Calculated properties

With HSE, we obtain for monoclinic ordered In₀.₂Ga₀.₈As [Cm] an average volume per atom of 24.0 A^3/atom.
With r²SCAN, we obtain for monoclinic cesium sodium copper phosphide CsNaCuP [P2₁/m] an average volume per atom of 28.6 A^3/atom.
With r2SCAN+rVV10, we obtain for monoclinic ordered PbS₀.₂Te₀.₈ [C2/m] an average volume per atom of 32.4 A^3/atom.
Calculations on orthorhombic SrPdIn₄ intermetallic [Cmcm] with PET-OMat-S (machine-learned potential) yield an average volume per atom of 25.5 A^3/atom.
With PET-OMAD-S (machine-learned potential), we obtain for trigonal indium gallium nitride In₂GaN₃ [P3̄m1] an average volume per atom of 11.5 A^3/atom.
With TM, we obtain for tetragonal CuGa₂PSe₂ [I4̄m2] an average volume per atom of 21.0 A^3/atom.
With PET-OMAD-S (machine-learned potential), we obtain for trigonal silver aluminum gallium sulfide Ag₃Al₂GaS₆ [P31m] an average volume per atom of 18.0 A^3/atom.
Calculations on MgPt2Si2 [C2/m] with r2SCAN+SOC yield an average volume per atom of 16.4 A^3/atom.
Calculations on tetragonal YbAu₂ intermetallic [I4/mmm] with GGA-PBEsol yield an average volume per atom of 20.1 A^3/atom. In experiments on YbAu2 (I4/mmm), the volume is 19.53 Å³/atom (diffraction).
Calculations on Ba3CaS4 [Cmmm] with HSE yield an average volume per atom of 30.4 A^3/atom.
Calculations on Li2YLuPt2Ge2 [P-4m2] with HSE yield an average volume per atom of 16.8 A^3/atom.
With r²SCAN, we obtain for monoclinic Cd₃Hg₄STe₆ [Cm] an average volume per atom of 33.9 A^3/atom.
Calculations on monoclinic Ni₂Cu₃ intermetallic [C2/m] with SevenNet-0 (machine-learned potential) yield an average volume per atom of 11.3 A^3/atom.
Calculations on cubic Mo₆PtGa intermetallic [Pm3̄] with SevenNet-0 (machine-learned potential) yield an average volume per atom of 15.6 A^3/atom.
Calculations on tetragonal Ca₄ZrPd₅ intermetallic [P4/mmm] with GGA-PBEsol yield an average volume per atom of 20.4 A^3/atom.
With SevenNet-l3i5 (machine-learned potential), we obtain for A15 Cr₃Ir an average volume per atom of 12.6 A^3/atom. Measurements on it find a volume of 12.71 Å³/atom (diffraction).
With r²SCAN, we obtain for tetragonal Nb₂Pt intermetallic [I4/mcm] an average volume per atom of 17.7 A^3/atom.
Calculations on PbHgSe2 [P3m1] with PET-MAD-S 1.6 (machine-learned potential) yield an average volume per atom of 30.2 A^3/atom.
With PET-OMat-S (machine-learned potential), we obtain for M-YTaO4 [C2/c] an average volume per atom of 12.6 A^3/atom. In the lab, YTaO4 (P2/c) shows a volume of 12.25 Å³/atom (diffraction).
Calculations on triclinic Ta₁₀Nb₃ intermetallic [P1̄] with r²SCAN yield an average volume per atom of 18.1 A^3/atom.
Calculations on monoclinic nickel vanadium oxide Ni₂V₂O₇ [C2/c] with HSE (remark: not the ground state) yield an average volume per atom of 13.3 A^3/atom. When Ni2V2O7 (P21/c) is measured, the volume is 11.33 Å³/atom (diffraction).
With HSE06+D3(BJ), we obtain for Hf3TaS2Te5Se [Pm] an average volume per atom of 25.0 A^3/atom.
Calculations on orthorhombic ZrRuIrRh intermetallic [Pmmm] with GGA-PBEsol yield an average volume per atom of 15.0 A^3/atom.
With PET-OMat-S (machine-learned potential), we obtain for orthorhombic CrPt₅ intermetallic [Cmmm] an average volume per atom of 15.1 A^3/atom.
Calculations on monoclinic PtTa₂S₄Se₂ [C2/m] with DFT-LDA yield an average volume per atom of 18.8 A^3/atom.
With optPBE-vdW, we obtain for monoclinic zirconium titanium tin selenide ZrTi₂SnSe₈ [P2/m] an average volume per atom of 25.3 A^3/atom.
Calculations on tetragonal barium zirconium nitride BaZrN₂ [P4/nmm] with HSE yield an average volume per atom of 18.1 A^3/atom.
Calculations on B8 MgTe with HISS yield an average volume per atom of 26.1 A^3/atom. Measurements on MgTe (P63mc) find a volume of 33.00 Å³/atom (diffraction).
Calculations on monoclinic calcium ruthenium rhodium oxide Ca₂RuRhO₆ [C2/m] with GGA-PBEsol yield an average volume per atom of 10.9 A^3/atom.
With GGA-PBEsol, we obtain for orthorhombic Ga₂In₃BAsSb₅ [Pmm2] an average volume per atom of 28.4 A^3/atom.
Calculations on tetragonal LiIn₅S₄Se₄ [P4̄2m] with r²SCAN yield an average volume per atom of 26.9 A^3/atom.
Calculations on orthorhombic TiNiAl₂ intermetallic [Cmcm] with MEAM (force field) (remark: doubtful: it relaxed to a cell whose proportions differ from the given one's by over 8%) yield an average volume per atom of 14.5 A^3/atom.